We ran LAK on MnPtNi$_{2}$ intermetallic [Cmmm] (remark: not the ground state; doubtful: it includes the strain energy of another functional's geometry) and found that its E$_{f}$ is -0.3 eV/atom.
When W3SO12 [Pmmm] is calculated with DFT-PBE, the E$_{f}$ is -1.6 eV/atom.
We ran DFT-PBE on HfZr2TiSi4 [Pm] (remark: doubtful: it includes the strain energy of another functional's geometry) and found that its E$_{f}$ is -0.8 eV/atom.
We ran AM05 on Ru$_{2}$Al$_{9}$ intermetallic [P2$_{1}$/c] (remark: doubtful: it includes the strain energy of another functional's geometry) and found that its E$_{f}$ is -0.3 eV/atom.
When a sheet of GeAsSe is calculated with PET-OMAD-S (machine-learned potential), the E$_{f}$ is -0.1 eV/atom.
We ran DFT (r2SCAN) on lithium osmium calcium oxide (LiOsCa$_{2}$O$_{6}$) [Fm$\bar{3}$m] and found that its E$_{f}$ is -2.1 eV/atom.
We ran rSCAN on ZnMgSSe [R3m] (remark: doubtful: it includes the strain energy of another functional's geometry) and found that its E$_{f}$ is -1.2 eV/atom.
When titanium molybdenum nickel silicide (TiMoNi$_{2}$Si$_{4}$) [P2/m] is calculated with DFT-PBEsol (remark: doubtful: it includes the strain energy of another functional's geometry), the E$_{f}$ is -0.5 eV/atom.
We ran revTPSS on MnFePd$_{6}$ intermetallic [P4/mmm] (remark: doubtful: it includes the strain energy of another functional's geometry) and found that its E$_{f}$ is -0.2 eV/atom.
When a sheet of ZrSSe is calculated with DFT-PBEsol, the E$_{f}$ is -1.4 eV/atom.
We ran DFT-PBE on KTiPBr2 [P-6m2] and found that its E$_{f}$ is -1.1 eV/atom.
When TaNbW2Se8 [Pmm2] is calculated with PBE+D3(BJ), the E$_{f}$ is -0.7 eV/atom.
When Cu2AlB2 [Cmmm] is calculated with DFT-PBE, the E$_{f}$ is 0.2 eV/atom.
When strontium aluminum bismuth oxide (Sr$_{2}$AlBiO$_{6}$) [P4/mmm] is calculated with SCAN (remark: doubtful: it includes the strain energy of another functional's geometry), the E$_{f}$ is -2.4 eV/atom.
We ran DFT-PBEsol on CoPt intermetallic [Pm$\bar{3}$m] and found that its E$_{f}$ is 0.1 eV/atom. In experiments on CoPt (P4/mmm), the formation enthalpy is -26.8 kJ/mol, or -0.139 eV/atom (ordered).
When alpha-CsPbI3 [Pm-3m] is calculated with MACE-MPA-0 (machine-learned potential), the E$_{f}$ is -1.2 eV/atom. In experiments on CsPbI3 (Pnma), the formation enthalpy is -538.9 kJ/mol (solution calorimetry in DMSO).
When SnGeSi$_{2}$O$_{8}$ [Pmmm] is calculated with DFT (r2SCAN) (remark: doubtful: it includes the strain energy of another functional's geometry), the E$_{f}$ is -2.2 eV/atom.
When Na$_{2}$SO [P31m] is calculated with DFT-PBE, the E$_{f}$ is -1.0 eV/atom.
We ran optB88-vdW on zirconium hafnium selenide (ZrHfSe$_{4}$) [P$\bar{4}$m2] (remark: doubtful: it includes the strain energy of another functional's geometry) and found that its E$_{f}$ is -1.2 eV/atom.
We ran r²SCAN+D4 on Sb2AlP2As [P3m1] and found that its E$_{f}$ is 0.0 eV/atom.
We ran rev-vdW-DF2 on Ge$_{2}$SbGaSe$_{5}$ [P3m1] and found that its E$_{f}$ is -0.3 eV/atom.
We ran DFT (r2SCAN) on platinum palladium silicide (PtPdSi$_{2}$) [Pmn2$_{1}$] and found that its E$_{f}$ is -0.6 eV/atom.
We ran RPBE on tin zinc telluride (SnZnTe$_{2}$) [R$\bar{3}$m] and found that its E$_{f}$ is -0.2 eV/atom.
When NbSiC$_{2}$ [P3m1] (12% unlike-species pairs, P3m1 ordering) is calculated with DFT-PBE, the E$_{f}$ is 0.0 eV/atom.